Calculated properties

- hexagonal SmMgTl (P-62m): DFT (PBE) volumetric mass density 7.83 g/cm^3, E_hull (compound itself excluded from the hull) -101 meV per atom, DOS at the Fermi level 0.14 per eV per atom
- Lu13Ni5 (Immm): r2SCAN meta-GGA average volume per atom 23 Å^3/atom
- rhombohedral Sc2Ni6Be11 (R-3m), no spin: r2SCAN meta-GGA calculated Eg 0.0 eV
- orthorhombic CsLiCd2S3 (Pmm2): HSE06 hybrid DFT average volume per atom 26 Å^3/atom
- rhombohedral CsKPa2Se6 (R32): r2SCAN+rVV10 volumetric mass density 5.67 g/cm^3, cohesive energy Ec 4.75 eV atom⁻¹
- orthorhombic TaNCl (Pmmn), compare: mixture: DFT-LDA volume in the local-density approximation 16.42 Å^3/atom, E_f (LDA) -1.461 eV atom⁻¹
- rhombohedral Si2H3F5 (R3m): r2SCAN+D4 formation energy from the elements -2.1 eV atom⁻¹
- tetragonal Cs4Mg3F10 (I4/mmm): r2SCAN meta-GGA volumetric mass density 4.78 g/cm^3, E_hull (compound itself excluded from the hull) 36 meV per atom, cohesive energy Ec 4.39 eV atom⁻¹
- orthorhombic CuMnO2F2 (Cmmm): r2SCAN+rVV10 volumetric mass density 4.69 g/cm^3, E_hull (compound itself excluded from the hull) 134 meV per atom, cohesive energy Ec 4.34 eV atom⁻¹, DOS at the Fermi level 0.09 per eV per atom
- tetragonal Ti5SiBi2 (I4/mcm): r2SCAN meta-GGA magnetic moment per atom 0.0 μ_B/atom
- monoclinic Na5IO6 (C2/m): r2SCAN meta-GGA magnetic moment per atom 0.0 μ_B/atom
- cubic Tm3AuO (Pm-3m): DFT (PBE) (remark: 4f moments left out) magnetic moment per atom 0.0 μ_B/atom
- Ruddlesden–Popper K2NiF4: DFT (PBE) average volume per atom 16 Å^3/atom [measured: volume 14.99 Å³/atom (diffraction)]
- hexagonal ZnMoN2 (P63/mmc): r2SCAN meta-GGA volumetric mass density 8.05 g/cm^3, cohesive energy Ec 4.59 eV atom⁻¹
- orthorhombic Mo2SiS (Imm2), no spin: DFT (PBE) formation energy from the elements -0.3 eV atom⁻¹
- orthorhombic Sr2Fe2O5 (Pmmm): r2SCAN+U volumetric mass density 5.26 g/cm^3, E_hull (compound itself excluded from the hull) 90 meV per atom, DOS at the Fermi level 0.06 per eV per atom